monoclinic As2 Ge1 S2 Te2 (Cm); r²SCAN; E_f 0.00 eV atom⁻¹
monoclinic Al1 As1 Ga3 P3 (Cm), biaxial ε_∥ = +3%, (010) plane; GGA-PBEsol (remark: doubtful); electron band mass 0.20 m_e
Pd2GeSi (Pmn21); GGA-PBE; V/N 15.8 Å3/atom
Mn2SiMoO7 (Cm); MACE-MPA-0 (machine-learned potential) (remark: without LO-TO splitting); highest Γ-point phonon frequency 909 cm-1
NaNbO3 (R3m), -1.5% biaxial strain in the (0001) plane; PW91; energy difference ΔE with respect to the unstrained lattice 4.774 meV/atom; average in-plane normal stress (+ tensile, − compressive) -4.085 GPa
trigonal ordered Sc0.5Al0.5N (P3m1); GGA-PBEsol; G_Hill 64.14 GPa; VRH Young's modulus 170.6 GPa; elastic modulus C11 270.6 GPa; elastic modulus C12 119.3 GPa; elastic modulus C13 131.9 GPa
chalcopyrite CuInS2 (I-42d); PBE+D3; V/N 21.3 Å3/atom; vs lab value: volume = 21.04 Å³/atom (diffraction)
rhodochrosite (manganese carbonate) (R-3c); CHGNet 0.3.0 (machine-learned potential); V/N 10.9 Å3/atom; vs lab value: volume = 10.29 Å³/atom (295 K, diffraction)
C1 Cl4 O1 Sc4, two-dimensional crystal, +3% in-plane biaxial strain; GGA-PBEsol; near-Fermi-level density of states (DOS, window half-width ≈ 0.2 eV) 0.333 states/eV per atom; energy difference ΔE with respect to the unstrained lattice 16.97 meV/atom; average in-plane stress (tensile positive) 4.556 N/m
Na2Cu2MoO6 (C2); HSE; magnetic moment 0.00 μB/atom
rhombohedral Al1 Ga1 O3 (R3); r²SCAN; theoretical minimum direct energy gap 4.944 eV; vs lab value: Al1 Ga1 O3 (alloy, R-3c): band gap = 6.45 eV (film, XPS energy-loss onset)
tetragonal Ru2 Ti1 W1 (P4/mmm), biaxial ε_∥ = -1.5%, (001) plane; GGA-PBE; V/N 14.6 Å3/atom
orthorhombic Hf1 N2 Ta1 (Amm2), uniaxially strained by +3% along [001], zero transverse strain; GGA-PBEsol; near-Fermi-level density of states (DOS, window half-width ≈ 0.4 eV) 0.323 states/eV per atom; energy difference ΔE with respect to the unstrained lattice 16.76 meV/atom; tension-positive uniaxial stress 15.98 GPa
monoclinic Sb4 Sr1 Zn4 Zr1 (P2/m); GGA-PBEsol; V/N 24.2 Å3/atom
NiAs-type MoN (P63/mmc); GGA-PBEsol; E_f -0.64 eV atom⁻¹; vs lab value: MoN (phase not stated): formation enthalpy = -0.369 eV/atom
monoclinic S5 Te1 Zn6 (Cm); PET-OMAD-S (machine-learned potential); G_Hill 30.51 GPa; VRH Young's modulus 79.82 GPa